Calculations on MoSi2-type CuHf₂ in #139 with PBE yield an E_form of -0.16 eV/atom.
With MS2, we obtain for SnCdNa₂S₄ in #5 a volume of 26.8 Å³/atom.
When InLi (Fd-3m) is measured, a = 6.797 Å (NaTl type, powder, 300 K, X-ray Guinier diffraction). With HSE06, we obtain for NaTl-type InLi a cell length a of 6.816 angstrom.
As measured, Ta4Ba5O15 (P-3m1) has a volume of 14.23 Å³/atom (diffraction). With revPBE+D3, we obtain for Ta₄Ba₅O₁₅ in #164 a volume of 14.4 Å³/atom.
In the lab, TbPO4 (I41/amd) shows a = 6.94, c = 6.068 Å (tetragonal). Calculations on TbPO4 in I41/amd with PBE0 yield a cell length a of 6.941 angstrom and a lattice parameter c of 6.033 angstrom.
Calculations on LaAl in Cmcm with LAK yield a cell length a of 9.566 angstrom, a cell parameter along the b axis of 7.857 angstrom and a lattice parameter c of 5.895 angstrom.
In experiments on TiSi2 (Fddd), the volume is 14.14 Å³/atom (diffraction). With revPBE, we obtain for C54 TiSi2 in Fddd a volume of 14.4 Å³/atom.
As measured, SrO (Fm-3m) has a zone-centre TO phonon of 227 cm⁻¹. Calculations on B1 SrO with RPBE yield a long-wavelength transverse optical (TO) phonon frequency of 172 cm-1.
Measurements on ZnKF3 (Pm-3m) find a static permittivity of 8.6 (single crystal, infrared reflectivity at room temperature). With r²SCAN, we obtain for cubic ZnKF₃ a static dielectric constant ε0 of 8.4.
In the lab, NaBr (Fm-3m) shows a volume of 26.64 Å³/atom (diffraction). Calculations on rock-salt NaBr in Fm-3m with PET-OMat (a learned potential that was trained on PBE), at its own relaxed structure and not DFT's yield a volume of 27.4 Å³/atom.
Experimentally, CuSr2O2Cl2 (I4/mmm) has an optical gap of 2.0 eV (roughly, at the peak of the charge-transfer exciton, at an unstated temperature, from the optical absorption spectrum). With PBEsol, we obtain for CuSr₂O₂Cl₂ in #139 a calculated energy band gap of 0.00 eV.
With PBE, we obtain for MgTa2O6 in P42/mnm an electronic dielectric constant of 5.08.